* ordered Ga0.125Al0.875P (P3m1): DFT-r2SCAN mean electron effective mass 0.38 electron masses
* ordered ZnS0.4Se0.2Te0.4 (I-4m2): PET-OMat-S+D3(BJ) (machine-learned potential) elastic constant C44 36.11 GPa, Poisson's ratio (Hill average) 0.306, longitudinal speed of sound in a polycrystal 4.322 km/s, transverse speed of sound in a polycrystal 2.283 km/s, elastic Debye temperature 265.6 K
* GaHfMo (Imma): DFT-r2SCAN volume 17.2 Å³ per atom
* B2 CoGa, at 9 GPa: DFT-r2SCAN bulk modulus 243 GPa
* As6B7N (R3): r²SCAN+D4 mean electronic relative permittivity 9.255, long-wavelength refractive index (mean over directions) 3.042, birefringence (extraordinary less ordinary index) 0.013
* Bi2PS3Sc6 (C2/m): PET-OMAD-S (machine-learned potential) volume 20.1 Å³ per atom
* AuC4N3 (Ima2): HSE06+D3 density 3.521 g/cm³, mean distance to the nearest neighbour 1.286 Å, lattice constant a 8.512 Å, lattice constant b 11.36 Å, lattice constant c 5.602 Å, mean distance from Au to its 3 nearest neighbours 2.333 Å
* Ni5Al3 (Cmmm): PET-OMat-S (machine-learned potential) (remark: without LO-TO splitting) highest zone-center phonon frequency 394 cm⁻¹
* AgBaIn2Zn (I4mm), on the lattice of BaMg2AgZn: SevenNet-l3i5 (machine-learned potential) (remark: without LO-TO splitting) highest zone-center phonon frequency 157 cm⁻¹
* Li2CdTiO4 (I-4): DFT-HSE06 computed band gap 4.67 eV
* Co2Rh3Ta3 (Cmmm): SevenNet-0 (machine-learned potential) shear modulus (Hill average) 34.42 GPa, Young's modulus (Hill average) 97.91 GPa, highest zone-centre vibration of the computed cell 181.4 cm⁻¹, energy of mixing from Ta3Rh5 and Ta3Co5 in the Cmmm structure 57.15 meV/atom, Poisson's ratio (Hill average) 0.422, longitudinal speed of sound in a polycrystal 4.321 km/s
* GeO5Y2 (Cmc21), +2% biaxial strain in the (001) plane: DFT-r2SCAN volume 13.8 Å³ per atom [observed: unstrained GeO5Y2 (C2/c): volume 14.09 Å³/atom (300 K, diffraction)]
* ClLuSe (F-43m): DFT-PBEsol hole mass (harmonic mean over directions) 0.576 m_e, shear modulus (Hill average) 18.13 GPa, Young's modulus (Hill average) 50.04 GPa, elastic constant C11 156.3 GPa, elastic constant C12 25.90 GPa
* Si3GeN4 (Pm): DFT-r2SCAN density 3.412 g/cm³, mean distance to the nearest neighbour 1.747 Å, lattice constant a 4.814 Å, lattice constant b 2.927 Å, lattice constant c 7.355 Å, β of the conventional cell 90.16 °
* ordered Ga0.2Al0.8P (I-4), +1% biaxial strain in the (110) plane, other dimensions held: DFT-r2SCAN mean distance to the nearest neighbour 2.383 Å, shortest distance from P to its first shell of neighbours 2.383 Å, longest distance from P to its first shell of neighbours 2.390 Å
* AlCo4Ta (F-43m): DFT-r2SCAN density of states within about 0.2 eV of the Fermi level 1.179 states/eV per atom